compound; space group; system; theory; computed lowest direct band-gap energy E_dir [eV]; experimental value
anatase titania; -; (110) facet, 8.0 Å thick layer; HSE06; 4.140; bulk TiO2 (anatase, I41/amd): smallest direct gap 3.98 eV (experiment quoted from earlier work)
CuPt-ordered GaAlAs2; R3m; (11-20) surface, 6.1 Å film; HSEsol; 1.070; -